Computed values

| Crystal | Space group | System | Theory | Atomic volume [A^3/atom] | observed |
|---|---|---|---|---|---|
| wurtzite InN | P63mc | -2.25% biaxial strain in the (10-10) plane | GFN1-xTB (tight binding) | 17.0 | unstrained InN (P63mc): volume 15.39 Å³/atom (diffraction) |
| LiVO$_2$ | I4$_1$/amd | uniaxial strain ε = +1.2% along [110] | DFT-PBE | 8.9 | - |
| SnAl$_2$ | Immm | -1.6% (010) biaxial strain | DFT-PBE | 20.4 | - |
| MoWN2 | P-6m2 | - | PET-MAD-S 1.6 (machine-learned potential) | 10.1 | - |
| Al2Cu | P-3m1 | -1.2% biaxial strain in the (0001) plane | CHGNet 0.3.0 (machine-learned potential) | 14.6 | unstrained Al2Cu (I4/mcm): volume 14.96 Å³/atom (diffraction) |
| lithium chloride | P6$_3$mc | 3 GPa | DFT-r2SCAN | 18.8 | LiCl (Fm-3m) at ambient pressure: volume 17.00 Å³/atom (diffraction) |
| RhFe | Cmmm | - | DFT (LDA) | 12.4 | RhFe (Pm-3m): volume 13.41 Å³/atom (diffraction) |
| zirconium tribromide | P6$_3$/mcm | +1.6% (11$\bar{2}$0) biaxial strain | optB88-vdW | 31.5 | - |